Calculated properties

| Formula | Symmetry | expt. | Functional | Result |
|---|---|---|---|---|
| 3R-copper scandium oxide | - | volume = 12.75 Å³/atom (diffraction) | r2SCAN, at 300 K with vibrations | volume at 300 K with vibrations by r2SCAN 12.81 Å³ per atom |
| Na4PdAu3 | Im-3m | - | DFT-r2SCAN | volume 19.8 Å³/atom |